1. hexagonal lanthanum zinc silicide (LaZnSi) (space group P6_3/mmc), (11-20) facet, film thickness 4.2 Å: r2SCAN+rVV10 computed electronic band gap 0.00 eV
2. tetragonal Pb4SSe2Te (space group P4/mmm), (110) facet, film thickness 12.3 Å: r²SCAN computed electronic band gap 1.06 eV
3. orthorhombic barium strontium gallium silicide (BaSr2Ga2Si2) (space group Immm), (010) facet, film thickness 12.1 Å: HSE06 computed electronic band gap 0.00 eV
4. monoclinic La6P5S (space group C2/m), (010) facet, film thickness 6.3 Å: HSE03 computed electronic band gap 0.00 eV
5. trigonal CeH2P2O6 (space group P-3m1), nanosheet, 1 ML: r2SCAN+D4 computed electronic band gap 1.72 eV
6. Zr4NiZn3 (space group P4/mmm), (110) surface, 9.2 Å film: HSE06 computed electronic band gap 0.00 eV
7. Ti-Ga compound Ti3Ga, film, in (111) orientation,, with a thickness of about 9 Å: HSE06 computed electronic band gap 0.00 eV
8. tetragonal Ag-Cu compound Ag2Cu5 (space group I4/mmm), (100) facet, film thickness 6.9 Å: HSE06 computed electronic band gap 0.00 eV
9. AuGa (space group P63/mmc), (11-20) surface, 5.8 Å film: HSE06 computed electronic band gap 0.00 eV [lab value: bulk AuGa (B31, Pnma): band gap = 0 eV (a metal, no gap)]
10. Ba2Sr2P2O (space group I4/mmm): SG4 computed electronic band gap 0.56 eV
11. orthorhombic InSbSe3 (space group Pnma): HSE06 computed electronic band gap 1.51 eV [lab value: band gap = 0.92 eV (optical measurement)]
12. Hg5SeTe4 (space group I-4): r²SCAN computed electronic band gap 0.00 eV
13. orthorhombic barium copper selenide (BaCu2Se2) (space group Pnma): HSE06 computed electronic band gap 1.73 eV [lab value: band gap = 1.63 eV (diffuse reflectance)]
14. RuRhCoAl (space group P3m1), (11-20) surface, 5.4 Å film: LDA computed electronic band gap 0.00 eV
15. Ga4AlN2As3 (space group Cm): PBEsol computed electronic band gap 0.00 eV
16. triclinic MgAlGaS2Se2 (space group P1): HSE06 computed electronic band gap 3.48 eV
17. monoclinic CsC2N5 (space group C2/c), (001) facet, film thickness 9.0 Å: HSE06 computed electronic band gap 5.97 eV
18. trigonal sodium copper sulfide (NaCu4S4) (space group P-3m1), (11-20) facet, film thickness 5.6 Å: r²SCAN computed electronic band gap 0.00 eV
19. cubic strontium boride (SrB6) (space group Pm-3m), (110) facet, film thickness 14.8 Å: PBEsol+D3(BJ) computed electronic band gap 0.00 eV [lab value: bulk SrB6 (cubic hexaboride, Pm-3m): band gap = 1.15 eV (single crystal, ARPES)]
20. orthorhombic Co-Ni-Ag-Al compound Co2NiAgAl4 (space group Cmmm): r²SCAN computed electronic band gap 0.00 eV
21. tetragonal Al4PAs2Sb (space group I-42m): PBEsol computed electronic band gap 1.09 eV
22. TaNbO4F2 (space group Imm2): HSE06 computed electronic band gap 3.76 eV
23. hexagonal Co-Ga-Al compound CoGa2Al6 (space group P-62m), (10-10) facet, film thickness 11.8 Å: OFR2 computed electronic band gap 0.00 eV
24. tetragonal zirconium indium telluride (ZrInTe) (space group I4/mmm), (100) facet, film thickness 8.0 Å: r²SCAN computed electronic band gap 0.00 eV